First-principles data

HSE06 predicts that the (101) surface of Cs2SCl4Br2 (I4/mmm) (11.9 Å film) has a computed energy gap of 2.91 eV.

mBEEF predicts that a B dopant on a Cu site in 2H delafossite CuAlO2 (on 1 of 8 sublattice sites) (remark: doubtful: it includes the strain energy of another functional's geometry) has a ΔE<sub>sub</sub> of 2.10 eV.

DD-r2SCANH gives a Co atom occupying a P lattice site (Co<sub>P</sub>) in Mg<sub>2</sub>PN<sub>3</sub> (Cmc2<sub>1</sub>, no. 36) (25% Co doping) (remark: doubtful) a computed maximum gap around the Fermi energy of 3.191 eV. Experiment gives undoped Mg2PN3 (Cmc21) an optical gap of 5.0 eV (at an unstated temperature, by diffuse reflectance spectroscopy).

PBEsol gives a neutral Pt-site vacancy (V<sub>Pt</sub>) in FePt<sub>4</sub>Ni<sub>4</sub> (I4/mmm, no. 139) (27-atom supercell, referenced to the pure elements) a defect formation enthalpy ΔH<sub>f</sub> of 2.04 eV.

PET-OMat-S (machine-learned potential) gives a neutral Ni-site vacancy (V<sub>Ni</sub>) in Hf<sub>5</sub>NiSb<sub>3</sub> (P6<sub>3</sub>/mcm, no. 193) (36-atom supercell, referenced to the pure elements) a defect formation enthalpy ΔH<sub>f</sub> of 0.86 eV.

r2SCAN predicts that an As atom occupying a Ge lattice site (As<sub>Ge</sub>) in Au<sub>3</sub>Cu<sub>2</sub>Ge (P4/mmm, no. 123) (substitution level 1/4) has an a of 3.150 Å, a cell length c of 9.528 Å, an average distance from the impurity site to the 14 nearest atoms of 3.019 Å and a change in cell volume per atom of 0.283 %.

HISS predicts that Hf2NbAg (P4/mmm) has an electronic density of states near the Fermi level (within about 0.2 eV) of 0.773 states/eV per atom and a Fermi velocity averaged over the Fermi surface of 4.768 10⁵ m/s.

r2SCAN predicts that GdAu<sub>2</sub>Si<sub>2</sub> (100) (I4/mmm, no. 139) (6.3 Å thick film) has an electronic density of states near the Fermi level (within about 0.2 eV) of 0.483 states/eV per atom, a spin polarization ratio near the Fermi energy of -0.41 % and a maximum site-projected spin moment of 7.251 μ_B.

r2SCAN-L gives a neutral Ge vacancy in YGaGe (P3m1) (24-atom cell, from the pure elements) (remark: doubtful: it includes the strain energy of another functional's geometry) a defect formation enthalpy ΔH<sub>f</sub> of 0.67 eV.

HSE06 predicts that AgAu<sub>3</sub>Sn (010) (C2/c, no. 15) (14.8 Å thick film) has a computed energy gap of 0.00 eV.

r2SCAN predicts that the (100) surface of BaCoAuP (P4/nmm) (3.8 Å film) (remark: doubtful: it includes the strain energy of another functional's geometry) has a specific surface energy of 0.95 J/m².

PBEsol+DMFT gives niobium disulfide (NbS<sub>2</sub>) (Cm, no. 8) a long-time d-shell moment in the paramagnet (maximum over sites) of 0.259 μ_B, a maximum instantaneous local moment of a d shell of 1.690 μ_B and a quasi-particle mass in units of the bare band mass of 1.186.